Crystal, Symmetry, System, Method, Remark, Result, measured
Ruddlesden–Popper Sr₃Ti₂O₇, "I4/mmm, no. 139", [110] axis strained uniaxially by -1.6%, DFT-PBE, -, unit-cell parameter a 3.913 Å; c lattice constant 20.60 Å; density 4.956 g/cm³; ⟨dNN⟩ 2.122 Å; distance from strontium to the closest atom in its first coordination shell 2.508 Å; first-shell Sr bond distance (max.) 2.800 Å, "unstrained Sr3Ti2O7 (I4/mmm): a = 3.899, c = 20.31 Å (X-ray and neutron powder diffraction)"
TiNbCo4, F-43m, +3.6% biaxial strain in the (111) plane, MACE-MPA-0 (machine-learned potential), -, energy relative to the unstrained structure 27.83 meV atom⁻¹; average of the two in-plane principal stresses (tension taken as positive) 9.363 GPa, -
silver copper selenide AgCuSe, "P4/nmm, no. 129", -, PET-OMAD-S (machine-learned potential), -, volume 17 Å³/atom, AgCuSe (Pmmn): volume 17.57 Å³/atom (diffraction)
spinel ZnRh₂O₄, -, -, DFT-PBE, -, CBM effective mass 0.51 mₑ, -
BaMnO3, P63mc, -, DFT-r2SCAN, -, magnetic moment 0.6 Bohr magnetons per atom, -
yttrium lutetium aluminum oxide YLuAl₂O₆, "P3̄m1, no. 164", (101̄0) plane strained biaxially by +1%, DFT-r2SCAN, -, volume 12 Å³/atom, -
β-tin Ge, "I4₁/amd, no. 141", -, DFT (LDA), without LO-TO splitting, highest optical phonon frequency at Γ 178 cm-1, "Ge (diamond, Fd-3m): highest zone-centre phonon 300.7 cm⁻¹ (single crystal, 298 K, Raman scattering)"
La2Y2Lu2O9, P3m1, -, DFT-PBE, -, CBM effective mass 1.95 mₑ, -
TaNbC2, P4/mmm, at 5 GPa, PET-OMat-S (machine-learned potential), -, volume 11 Å³/atom, -
ZnSiN₂, "R3̄m, no. 166", "biaxially strained by -3% in the (0001) plane, cell otherwise fixed", DFT-PBE, -, energy relative to the unstrained structure 34.11 meV atom⁻¹; average of the two in-plane principal stresses (tension taken as positive) -21.91 GPa, -
Mg2Zn2S3Se, P3m1, -, SevenNet-l3i5+D3(BJ) (machine-learned potential), -, volume 22 Å³/atom, -
potassium yttrium sulfide KYS₂, "R3̄m, no. 166", at p = 1 GPa, RPBE, -, calculated minimum vertical band gap 3.164 eV, -
lanthanum niobium oxide La₃NbO₇, "Cmcm, no. 63", (001) plane strained biaxially by +2%, DFT-PBE, -, first-shell La bond distance (max.) 2.844 Å; out-of-plane strain ε⊥ for the (001) orientation -1.183 %, -
platinum palladium silicide PtPdSi₂, "Pmn2₁, no. 31", [010] axis strained uniaxially by -3%, DFT-PBEsol, -, DOS within ~0.2 eV of EF 0.235 states/eV per atom; energy relative to the unstrained structure 9.029 meV atom⁻¹; axial stress under uniaxial loading (tensile positive) -6.691 GPa, -
D03 Fe3Ga, Fm-3m, -, DFT-PBE, -, magnetic moment 1.7 Bohr magnetons per atom, -
beta-Ga2O3, C2/m, "+4.5% biaxial strain in the (001) plane, other dimensions held", PBE0@PBE, -, calculated minimum vertical band gap 3.846 eV, "unstrained Ga2O3 (β, C2/m): smallest direct gap 4.9 eV (ARPES)"
InGa2PAs2, P3m1, -, PBE+D3(BJ), doubtful: it includes the strain energy of another functional's geometry, E_form -0.2 eV/atom, -
magnesium cadmium zinc selenide MgCd₂ZnSe₄, "Amm2, no. 38", [100] axis strained uniaxially by -2.4%, DFT-PBEsol, -, lowest zone-center optical phonon frequency (negative if imaginary) 32.84 cm-1, -
rock-salt LuSe, -, -, BLYP, doubtful: it includes the strain energy of another functional's geometry, E_form -1.5 eV/atom, -
Mn₂TeSe, "P3m1, no. 156", -, MACE-MPA-0 (machine-learned potential), -, second-order elastic constant C44 11.33 GPa, -
ruthenium cobalt nickel silicide RuCoNi₂Si₈, "R3m, no. 160", at p = 4 GPa, DFT-PBEsol, -, relative change in volume ΔV/V0 -2.162 %, -
Ge₂SiN₄, "I4̄2d, no. 122", (100) plane strained biaxially by -2.25%, HSE06@PBE, -, calculated bandgap energy 4.3 eV, -
TiSSe, "P3̄m1, no. 164", [11̄00] axis strained uniaxially by +2%, LDA+SOC, -, DOS within ~0.2 eV of EF 0.288 states/eV per atom, -
V₂CSi, "R3̄m, no. 166", (0001) plane strained biaxially by +1.5%, SevenNet-l3i5 (machine-learned potential), -, energy relative to the unstrained structure 3.302 meV atom⁻¹; average of the two in-plane principal stresses (tension taken as positive) 3.058 GPa, -
hafnium tantalum carbide Hf₂TaC₃, "C2/m, no. 12", -, DFT-r2SCAN, -, DOS within ~0.4 eV of EF 0.211 states/eV per atom; relative energy taking the C2/m atomic ordering with 50% unlike-species pairs as zero -1.975 meV atom⁻¹, -
zinc tin nitride ZnSnN₂, "Ima2, no. 46", -, PET-OMAD-S (machine-learned potential), -, K0 139 GPa, -
NaYAsBr, "R3m, no. 160", -, DFT (LDA), -, unit-cell parameter a 4.123 Å; c lattice constant 20.62 Å; density 4.378 g/cm³; ⟨dNN⟩ 2.841 Å; distance from yttrium to the closest atom in its first coordination shell 2.721 Å; first-shell Y bond distance (max.) 3.046 Å, -
cadmium iron oxide CdFe₂O₄, "I4₁/amd, no. 141", -, DFT-HSE06, -, max. atomic spin moment ms 4.207 μB, -
MgSiAs2, Pna21, -, DFT-PBEsol, -, density 3.574 g/cm³; ⟨dNN⟩ 2.412 Å; unit-cell parameter a 6.839 Å; b-axis lattice constant 8.331 Å; c lattice constant 6.598 Å; ⟨d⟩ from the As site to its 2 NNs 2.361 Å, -
calcium cadmium cobalt oxide CaCdCo₄O₈, "F4̄3m, no. 216", "biaxially strained by +2% in the (001) plane, cell otherwise fixed", DFT-PBE, -, energy relative to the unstrained structure 8.762 meV atom⁻¹; average of the two in-plane principal stresses (tension taken as positive) 6.845 GPa, -
InGa6Sb7, R3m, +1% uniaxial strain along [11-20], DFT-r2SCAN, -, energy relative to the unstrained structure 0.711 meV atom⁻¹; axial stress under uniaxial loading (tensile positive) 0.786 GPa, -
hafnium titanium silicide HfTiSi₂, "P2₁/m, no. 11", "biaxially strained by +2.4% in the (001) plane, cell otherwise fixed", DFT-r2SCAN, -, ⟨dNN⟩ 2.575 Å; distance from hafnium to the closest atom in its first coordination shell 2.704 Å; first-shell Hf bond distance (max.) 2.849 Å, -